First-principles data

[G0W0@r2SCAN] trigonal magnesium antimonide (P-3m1), cell and ions relaxed in r2SCAN+rVV10: calculated band gap = 0.99 eV; vs measured: band gap = 0.82 eV (α, 298 K)
[G0W0@PBE] tetragonal NaInTe2 (I4/mcm), cell and ions relaxed in r2SCAN+rVV10: calculated band gap = 1.48 eV
[vdW-DF2] ilmenite magnesium titanate: calculated band gap = 3.39 eV; vs measured: band gap = 3.7 eV (geikielite)
[mTASK] MnI2 (P-3m1), on the r2SCAN+U+rVV10 structure: calculated band gap = 3.80 eV; vs measured: MnI2 (P-3m1): band gap = 4.4 eV (film, 1 layer, scanning tunnelling microscopy and spectroscopy)